{"formula": "Al3P2As", "sg": "P3m1", "case": "-1.2% uniaxial strain along [0001]", "xc": "PBE", "lattice constant a [Å]": 3.955, "lattice constant c [Å]": 9.551, "density [g/cm³]": 2.796, "mean distance to the nearest neighbour [Å]": 2.388, "shortest distance from P to its first shell of neighbours [Å]": 2.371, "longest distance from P to its first shell of neighbours [Å]": 2.403}
{"formula": "LiBSiO4", "sg": "I-4, tetragonal", "xc": "PBEsol", "lattice constant a [Å]": 4.407, "lattice constant c [Å]": 6.837, "density [g/cm³]": 2.747, "mean distance to the nearest neighbour [Å]": 1.575, "observed": "a = 4.379, c = 6.778 Å (single crystal, single-crystal diffraction)"}
{"formula": "WMo2N3", "sg": "P-3m1", "case": "+3% biaxial strain in the (0001) plane", "xc": "PBEsol", "lattice constant a [Å]": 2.915, "lattice constant c [Å]": 16.76, "density [g/cm³]": 11.25, "mean distance to the nearest neighbour [Å]": 2.180, "shortest distance from N to its first shell of neighbours [Å]": 2.175, "longest distance from N to its first shell of neighbours [Å]": 2.205}
{"formula": "Na3ScCl6", "sg": "P21/c", "case": "-2.4% biaxial strain in the (001) plane", "xc": "PBE", "lattice constant a [Å]": 6.622, "lattice constant b [Å]": 7.033, "lattice constant c [Å]": 12.34, "density [g/cm³]": 2.258, "mean distance to the nearest neighbour [Å]": 2.581, "shortest distance from Cl to its first shell of neighbours [Å]": 2.477}
{"formula": "ZrPbSc2O6", "sg": "Pmn21, orthorhombic", "case": "uniaxially strained by +4.5% along [100]", "xc": "PBE", "lattice constant a [Å]": 8.344, "lattice constant b [Å]": 5.774, "lattice constant c [Å]": 5.441, "density [g/cm³]": 6.136, "mean distance to the nearest neighbour [Å]": 2.127, "shortest distance from O to its first shell of neighbours [Å]": 2.049}
{"formula": "Sn8Pd3Au5", "sg": "P-3m1, trigonal", "case": "-1.5% equibiaxial strain in (0001)", "xc": "r2SCAN", "lattice constant a [Å]": 4.156, "lattice constant c [Å]": 22.93, "density [g/cm³]": 10.91, "mean distance to the nearest neighbour [Å]": 2.777, "shortest distance from Au to its first shell of neighbours [Å]": 2.815, "longest distance from Au to its first shell of neighbours [Å]": 2.954}
{"formula": "Al2Ga5InN8", "sg": "P-42m, tetragonal", "xc": "PBEsol", "lattice constant a [Å]": 4.529, "lattice constant c [Å]": 9.044, "density [g/cm³]": 5.633, "mean distance to the nearest neighbour [Å]": 1.933}
{"formula": "NdS", "sg": "Fm-3m", "xc": "PBE", "lattice constant a [Å]": 5.783, "density [g/cm³]": 6.055, "mean distance to the nearest neighbour [Å]": 2.892, "shortest distance from Nd to its first shell of neighbours [Å]": 2.892, "longest distance from Nd to its first shell of neighbours [Å]": 2.892, "observed": "a = 5.69 Å, density 6.36 g/cm³ (cubic, theoretical density)"}
{"formula": "Mo4SSe4Te3", "sg": "P3m1, trigonal", "case": "+1% equibiaxial strain in (0001)", "xc": "PBE+D3(BJ)", "lattice constant a [Å]": 3.375, "lattice constant c [Å]": 25.91, "density [g/cm³]": 7.241, "mean distance to the nearest neighbour [Å]": 2.565, "shortest distance from S to its first shell of neighbours [Å]": 2.435, "longest distance from S to its first shell of neighbours [Å]": 2.435}
{"formula": "VTi3C2N2", "sg": "Cm, monoclinic", "case": "-1.2% equibiaxial strain in (001)", "xc": "PBEsol", "lattice constant a [Å]": 9.783, "lattice constant b [Å]": 2.937, "lattice constant c [Å]": 5.180, "density [g/cm³]": 5.586, "mean distance to the nearest neighbour [Å]": 2.067, "shortest distance from V to its first shell of neighbours [Å]": 2.037}
{"formula": "Ti2NbSi2Ge", "sg": "P2/m, monoclinic", "case": "+4.5% equibiaxial strain in (001)", "xc": "r2SCAN", "lattice constant a [Å]": 3.083, "lattice constant b [Å]": 3.878, "lattice constant c [Å]": 8.246, "density [g/cm³]": 5.367, "mean distance to the nearest neighbour [Å]": 2.619, "shortest distance from Si to its first shell of neighbours [Å]": 2.597}
{"formula": "Rh (metallic rhodium)", "xc": "PBEsol", "lattice constant a [Å]": 3.780, "density [g/cm³]": 12.66, "mean distance to the nearest neighbour [Å]": 2.673, "observed": "a = 3.8 Å (cubic close packed, electrolytically deposited), density 12.41 g/cm³ (ccp, 293 K)"}
{"formula": "Cu2GeP2Cl2", "sg": "Fmm2, orthorhombic", "xc": "PBE", "lattice constant a [Å]": 6.463, "lattice constant b [Å]": 7.196, "lattice constant c [Å]": 12.76, "density [g/cm³]": 3.723, "mean distance to the nearest neighbour [Å]": 2.322}
{"formula": "AlInSc2O6", "sg": "R3, rhombohedral", "case": "at 2 gigapascals", "xc": "r2SCAN", "lattice constant a [Å]": 5.222, "lattice constant c [Å]": 13.94, "density [g/cm³]": 4.961, "mean distance to the nearest neighbour [Å]": 1.972, "shortest distance from O to its first shell of neighbours [Å]": 1.900, "longest distance from O to its first shell of neighbours [Å]": 2.275}
{"formula": "PtMnTe2", "sg": "P-3m1, trigonal", "case": "uniaxially strained by -0.75% along [11-20]", "xc": "PBE", "lattice constant a [Å]": 4.310, "lattice constant c [Å]": 5.552, "density [g/cm³]": 9.474, "mean distance to the nearest neighbour [Å]": 2.797, "shortest distance from Mn to its first shell of neighbours [Å]": 2.776, "longest distance from Mn to its first shell of neighbours [Å]": 2.827}
{"formula": "PtIrW2", "sg": "Pmm2, orthorhombic", "case": "-0.75% equibiaxial strain in (100)", "xc": "r2SCAN", "lattice constant a [Å]": 2.772, "lattice constant b [Å]": 4.437, "lattice constant c [Å]": 4.863, "density [g/cm³]": 20.96, "mean distance to the nearest neighbour [Å]": 2.730, "shortest distance from Pt to its first shell of neighbours [Å]": 2.731}
{"formula": "VW2Ge3Si3", "sg": "Cm", "case": "-1.5% biaxial strain in the (001) plane", "xc": "PBEsol", "lattice constant a [Å]": 12.36, "lattice constant b [Å]": 3.186, "lattice constant c [Å]": 7.961, "density [g/cm³]": 9.813, "mean distance to the nearest neighbour [Å]": 2.563, "shortest distance from Ge to its first shell of neighbours [Å]": 2.599}
{"formula": "TaVTe8", "sg": "P422", "xc": "PBE", "lattice constant a [Å]": 6.572, "lattice constant c [Å]": 6.907, "density [g/cm³]": 6.974, "mean distance to the nearest neighbour [Å]": 2.844, "shortest distance from Te to its first shell of neighbours [Å]": 2.839, "longest distance from Te to its first shell of neighbours [Å]": 3.230}
{"formula": "Ga4SbAs2P", "sg": "P-42m, tetragonal", "case": "+1% equibiaxial strain in (001)", "xc": "PBE", "lattice constant a [Å]": 5.875, "lattice constant c [Å]": 5.745, "density [g/cm³]": 4.870, "mean distance to the nearest neighbour [Å]": 2.487, "shortest distance from As to its first shell of neighbours [Å]": 2.517, "longest distance from As to its first shell of neighbours [Å]": 2.517}
{"formula": "Au2Ba3", "sg": "R-3, rhombohedral", "case": "at 2 gigapascals", "xc": "PBEsol", "lattice constant a [Å]": 9.693, "lattice constant c [Å]": 18.45, "density [g/cm³]": 8.024, "mean distance to the nearest neighbour [Å]": 3.238, "shortest distance from Ba to its first shell of neighbours [Å]": 3.203, "longest distance from Ba to its first shell of neighbours [Å]": 3.904}
{"formula": "La2TaNbO8", "sg": "C2", "case": "-2.25% biaxial strain in the (100) plane", "xc": "r2SCAN", "lattice constant a [Å]": 7.235, "lattice constant b [Å]": 11.23, "lattice constant c [Å]": 5.063, "density [g/cm³]": 6.974, "mean distance to the nearest neighbour [Å]": 1.983, "shortest distance from Ta to its first shell of neighbours [Å]": 1.871}
{"formula": "Al2Ba3Si2", "sg": "Immm, orthorhombic", "case": "+1% equibiaxial strain in (001)", "xc": "r2SCAN", "lattice constant a [Å]": 4.349, "lattice constant b [Å]": 5.192, "lattice constant c [Å]": 19.83, "density [g/cm³]": 3.873, "mean distance to the nearest neighbour [Å]": 2.984, "shortest distance from Al to its first shell of neighbours [Å]": 2.560, "observed": "Al2Ba3Si2 (Immm): a = 4.204, b = 5.081, c = 19.57 Å (diffraction, on the paper's own axes)"}
{"formula": "mawbyite (H2PbFe2As2O10)", "case": "-2% equibiaxial strain in (100)", "xc": "PBE", "lattice constant a [Å]": 9.440, "lattice constant b [Å]": 6.131, "lattice constant c [Å]": 7.573, "density [g/cm³]": 5.247, "mean distance to the nearest neighbour [Å]": 1.620, "shortest distance from As to its first shell of neighbours [Å]": 1.689, "observed": "H2PbFe2As2O10 (C2/m): a = 9.066, b = 6.286, c = 7.564 Å (X-ray structure refinement, on the paper's own axes); unstrained H2PbFe2As2O10 (carminite, Cccm): density 5.46 g/cm³ (X-ray cell)"}
{"formula": "Pb2P2S7", "sg": "C2, monoclinic", "case": "uniaxially strained by +1% along [001]", "xc": "PBEsol", "lattice constant a [Å]": 11.73, "lattice constant b [Å]": 6.102, "lattice constant c [Å]": 7.677, "density [g/cm³]": 4.430, "mean distance to the nearest neighbour [Å]": 2.185, "shortest distance from P to its first shell of neighbours [Å]": 1.995}